Ca3SSe2 in P-6m2, hexagonal, (11-20) surface plane, 8.2 Å thick film / DFT (PBE) / E_vac − E_CBM: 2.53 eV
ordered ZrSTe0.5Se0.5, ultrathin sheet / r2SCAN meta-GGA (remark: doubtful) / E_vac − E_CBM: 4.96 eV
ordered PbSe0.8Te0.2 in C2/m, monoclinic, (100) surface plane, 12.6 Å thick film / optB86b-vdW / E_vac − E_CBM: 4.09 eV
lautite (CuAsS), (010) surface plane, 5.6 Å thick film / rSCAN / E_vac − E_CBM: 4.06 eV
ordered GaTe0.5Se0.5 in P-3m1, trigonal, ultrathin sheet, thickness of 3 layers / vdW-DF-cx (remark: doubtful) / E_vac − E_CBM: 4.35 eV
GaAl2As2P in Cm, (010) surface, 8.0 Å film / AM05 / E_vac − E_CBM: 4.12 eV
xenotime YPO4 in I41/amd, (110) surface, 12.2 Å film / DFT (PBEsol) / E_vac − E_CBM: 2.49 eV
Sc2CO in P-6m2, hexagonal, (11-20) surface plane, 3.8 Å thick film / DFT (PBEsol) / E_vac − E_CBM: 2.60 eV
chalcopyrite ZnGeP2 in I-42d, (110) surface, 5.8 Å film / r2SCAN+D3(BJ) / E_vac − E_CBM: 5.17 eV [measured: ZnGeP2 (I-42d): electron affinity 3.5 eV]
HfSnS4 in Pc, monoclinic, (010) surface plane, 6.3 Å thick film / DFT (PBEsol) / E_vac − E_CBM: 5.37 eV
ordered In0.4Ga0.6Sb in Imm2, orthorhombic, (100) surface plane, 8.9 Å thick film / HSE06 hybrid DFT / E_vac − E_CBM: 3.73 eV
In3Ga3Se5Te in Cm, monoclinic, ultrathin sheet, thickness of 2 layers / r2SCAN+rVV10 (remark: doubtful) / E_vac − E_CBM: 3.96 eV
LaSH in P4/nmm, tetragonal, (100) surface plane, 8.1 Å thick film / HSE06@PBE / E_vac − E_CBM: 2.32 eV
Ta3N5 in Cmcm, (001) surface, 5.2 Å film / r2SCAN meta-GGA / E_vac − E_CBM: 4.36 eV
Mg2SSe in R-3m, (11-20) surface, 7.5 Å film / RPBE / E_vac − E_CBM: 3.46 eV
half-Heusler ScNiSb in F-43m, cubic, (110) surface plane, 14.9 Å thick film / r2SCAN meta-GGA / E_vac − E_CBM: 3.75 eV
Ca3BN3 in P4/mmm, (110) surface, 5.1 Å film / HSE06@PBE / E_vac − E_CBM: 1.79 eV
Ge5Si in Imm2, orthorhombic, (010) surface plane, H-passivated thin film, t = 6.0 Å / HSE06@PBE / E_vac − E_CBM: 3.06 eV
InGaAlN3 in P21, (100) surface, 4.9 Å film / DFT (PBEsol) / E_vac − E_CBM: 4.32 eV
ordered Sn0.5Si0.5O2 in Cmmm, orthorhombic, (010) surface plane, 9.7 Å thick film / DFT (PBE) / E_vac − E_CBM: 5.44 eV
PbSnSSe in R3m, rhombohedral, (11-20) surface plane, 10.5 Å thick film / HSE06 hybrid DFT / E_vac − E_CBM: 3.81 eV
GaAlNP in P3m1, trigonal, (11-20) surface plane, 3.5 Å thick film / DFT (PBE) / E_vac − E_CBM: 3.11 eV
GeS in R3m, rhombohedral, (11-20) surface plane, 7.5 Å thick film / HSE06@PBE / E_vac − E_CBM: 3.77 eV [measured: GeS (Pnma): electron affinity 4.11 eV (photoemission ionisation energy minus band gap)]
ordered Ga0.5Al0.5Sb in Pmc21, orthorhombic, (010) surface plane, 22.7 Å thick film / PBE+D3(BJ) / E_vac − E_CBM: 3.82 eV
GeSc2Te4 in I-4m2, tetragonal, (100) surface plane, 5.9 Å thick film / DFT-LDA / E_vac − E_CBM: 4.46 eV
B-Ta2O5 in C2/c, monoclinic, (001) surface plane, 8.0 Å thick film / r2SCAN meta-GGA / E_vac − E_CBM: 5.25 eV [measured: Ta2O5 (phase not stated): electron affinity 3.3 eV]
β-Si3N4 in P63/m, (0001) surface, 4.4 Å film / DFT (PBE) / E_vac − E_CBM: 4.62 eV [measured: Si3N4 (amorphous): electron affinity 2.1 eV]
Al2NP in P3m1, trigonal, (11-20) surface plane, 3.5 Å thick film / DFT-LDA / E_vac − E_CBM: 3.22 eV
scheelite-type HfGeO4, (001) surface plane, 10.5 Å thick film / r2SCAN meta-GGA / E_vac − E_CBM: 3.48 eV
stishovite (SiO2) in P42/mnm, tetragonal, (100) surface plane, 18.9 Å thick film / LAK / E_vac − E_CBM: 3.46 eV [measured: SiO2 (amorphous): electron affinity 0.9 eV (300 K, approximate)]
ordered In0.5Al0.5As0.5P0.5 in P3m1, trigonal, (11-20) surface plane, 6.2 Å thick film / HSE06@PBE / E_vac − E_CBM: 4.08 eV
BNbO4 in I41/amd, tetragonal, (110) surface plane, 4.4 Å thick film / DFT-LDA / E_vac − E_CBM: 5.61 eV